PBE+D3(BJ) gives 15R-zinc monosulfide (uniaxial [1-100] strain of -1%) a cell volume per atom of 19.5 A^3/atom. Experiment gives unstrained ZnS (15-layer polytype, R3m) a volume of 19.85 Å³/atom (diffraction). GGA-PBE gives HgGaSn2O6 [R3] (remark: doubtful: it includes the strain energy of another functional's geometry) a ΔEf of -1.12 eV atom⁻¹. GGA-PBE gives rutile-type silicon(IV) oxide an energy relative to the P6222 phase of 187.4 meV per atom. r²SCAN predicts that TaVO5 [P2/m] (remark: doubtful) has a conduction-band effective mass of 0.72 m0. GGA-PBE predicts that Ir4GeSi [P-6m2] has a density of states N(E) averaged over approximately EF ± 0.2 eV of 0.511 states/eV per atom. GGA-PBE predicts that indium monoantimonide-I has a lattice constant a of 6.641 angstrom, a ρ of 5.365 g/cm3 and a mean distance to the closest neighbouring atom of 2.876 angstrom. In the lab, it shows a = 6.48 Å (300 K) and a density of 5.775 g/cm³ (cubic, 300 K). PET-OMat-S (machine-learned potential) predicts that Co4Mn2GeSb [R-3m] has a modulus of rigidity (Hill average) of 78.98 GPa, a VRH Young's modulus of 205.5 GPa, a single-crystal elastic constant C11 of 299.1 GPa, a single-crystal elastic constant C12 of 117.4 GPa, a single-crystal elastic constant C13 of 97.77 GPa and a single-crystal elastic constant C33 of 322.6 GPa. GGA-PBE gives HfCrC2 [R-3m] (remark: doubtful) a cell volume per atom of 10.4 A^3/atom. WC gives SnSi2O6 [C2] a modulus of rigidity (Hill average) of 20.62 GPa, a VRH Young's modulus of 52.66 GPa, a shear sound speed (polycrystalline) of 2.347 km s⁻¹ and an elastic Debye temperature θD of 328.0 K. GGA-PBEsol gives BaS2 [C2/c] (+2% biaxial strain in the (001) plane) a maximum first-shell Ba–neighbour separation r_max of 3.226 angstrom and an out-of-plane strain ε⊥ for the (001) orientation of -2.048 %. GGA-PBEsol predicts that VTi2Hf2N5 [I4mm] has a theoretical bandgap of 0.00 eV. GGA-PBE predicts that GaScN2 [P3m1] (constrained to the InGaN2 lattice) has a modulus of rigidity (Hill average) of 59.02 GPa, a VRH Young's modulus of 151.9 GPa, a single-crystal elastic constant C11 of 218.4 GPa, a single-crystal elastic constant C12 of 78.35 GPa and a single-crystal elastic constant C13 of 69.31 GPa.